Calculated properties

formula & symmetry & case & theory & remark & result & observed \\
\hline
Li3In17N18 & Pm, no. 6 & - & HSE & - & calculated VBM–CBM gap 0.81 eV & - \\
RhTe & P21/c, no. 14 & (100) facet & r2SCAN+rVV10 & - & work function 4.54 eV & - \\
Y6BeC5 & P63/mcm & - & r2SCAN+rVV10 & - & bulk elastic modulus 113 GPa & - \\
ThTe4 & I422, no. 97 & - & r2SCAN+rVV10 & - & formation enthalpy -0.75 eV/atom & - \\
Ag15HgMoO4(AsO4)(SO4)2Te4 & P1, no. 1 & - & r²SCAN & - & shear modulus μ 16 GPa; Young's modulus 42 GPa & - \\
HgPtO2 & P21/c, no. 14 & - & r²SCAN & - & density 11.85 g/cm3; E_hull (compound itself excluded from the hull) 62 meV atom⁻¹; cohesive energy per atom 3.43 eV/atom & - \\
EuTiO3 & Pm-3m, no. 221 & - & r²SCAN & - & bulk elastic modulus 196 GPa & bulk modulus = 180.9 GPa (cubic perovskite, powder, 300 K, high-pressure x-ray diffraction) \\
Sr7Ru2O12 & P21212, no. 18 & - & r²SCAN & - & net magnetic moment μ 0.00 μB/atom & - \\
Lu5Sc2NbSn16 & P-1, no. 2 & - & r²SCAN & - & shear modulus μ 41 GPa; Young's modulus 104 GPa & - \\
K2PbZnO4 & P2/c, no. 13 & - & r²SCAN & - & formation enthalpy -1.42 eV/atom & - \\
NaLu2Se3 & P63/mmc, no. 194 & - & r²SCAN & - & shear modulus μ 27 GPa; Young's modulus 70 GPa & - \\
orthorhombic BaCl2 & - & - & r2SCAN+rVV10 & - & formation enthalpy -3.03 eV/atom & formation enthalpy = -862.7 kJ/mol (298 K) \\
HfTe3O8 & Ia-3 & carriers: electrons & HSE & - & me* (HSE06, lightest direction) 1.05 m0; largest principal electron effective mass (HSE06) 1.05 m0; assured electron density-of-states effective mass (HSE06) 0.90 m0; n-type Fermi surface complexity factor Nv*K* from HSE06 0.8; assured n-type complexity factor calculated with the HSE06 hybrid functional 0.8; HSE06 minimum direct CB1–CB2 splitting near the CBM 0.10 eV & - \\
Na3VCl6 & C2, no. 5 & - & HSE & - & formation enthalpy -1.84 eV/atom & - \\
PtCu2Au5 & P4/mmm & (001) surface & r²SCAN & - & surface energy 1.23 J/m2 & - \\
NiGe & Cmcm, no. 63 & - & r²SCAN & - & density 8.39 g/cm3; E_hull (compound itself excluded from the hull) 180 meV atom⁻¹; cohesive energy per atom 4.35 eV/atom; DOS at EF 0.43 per eV per atom & - \\
La2HfO5 & C2/c, no. 15 & - & HSE & - & calculated direct band gap 4.92 eV; density 7.34 g/cm3 & - \\
Cu2NiTi3O8 & P4332, no. 212 & - & r2SCAN+U & the magnetic order is undecided & net magnetic moment μ 0.14 μB/atom & - \\
Pd4Pt5Bi & I4/mmm, no. 139 & - & r2SCAN+rVV10 & - & formation enthalpy -0.10 eV/atom & - \\
BaSr(O2)2 & P4/mmm, no. 123 & - & HSE & - & calculated VBM–CBM gap 4.17 eV & - \\
Cr3Nb9S16 & P-3m1, no. 164 & (0001) facet & the study of adsorption in HSE06 (starting from r2SCAN's structures) & - & carbon adsorption energy calculated with the HSE06 hybrid functional 3.98 eV & - \\
KThMg2P2N & P4/nmm, no. 129 & - & r2SCAN+rVV10 & - & bulk elastic modulus 55 GPa & - \\
RbLa2InO5 & Pnma, no. 62 & (211) facet & r²SCAN & - & surface energy 0.88 J/m2 & - \\
Nd2Ni2Sn & Immm & - & r²SCAN & - & formation enthalpy -0.52 eV/atom & - \\
KTlLa2Se4 & P2/m, no. 10 & - & an optimally tuned hybrid (PBE-based, with a spin-orbit correction) & - & calculated difference between the minimum direct gap and the fundamental gap with the optimally tuned hybrid functional 0.35 eV & - \\
AuGaO2 & P63/mmc, no. 194 & - & r²SCAN & - & average volume per atom 12.0 Å3/atom & - \\
Ba3Sc2N4 & C2/c & - & HSE & - & calculated VBM–CBM gap 2.49 eV & - \\
Li2TeS3 & P21/c & (100) surface & r²SCAN & - & surface energy 0.16 J/m2 & - \\
TlAlO2 & R-3m & - & r²SCAN & - & density 8.73 g/cm3; E_hull (compound itself excluded from the hull) 229 meV atom⁻¹; cohesive energy per atom 4.94 eV/atom; DOS at EF 0.09 per eV per atom & - \\
LaY2O4 & R-3m & - & r2SCAN+rVV10 & - & shear modulus μ 56 GPa; Young's modulus 148 GPa & - \\
CsVTeO6 & Ima2, no. 46 & neutral oxygen monovacancy (v_O) & r²SCAN & - & net moment change per monovacancy (ΔM_vac) 0.00 μ_B & - \\
MgGe2Te2 & P-3m1, no. 164 & (10-12) facet & r2SCAN+rVV10 & - & surface energy 0.54 J/m2 & - \\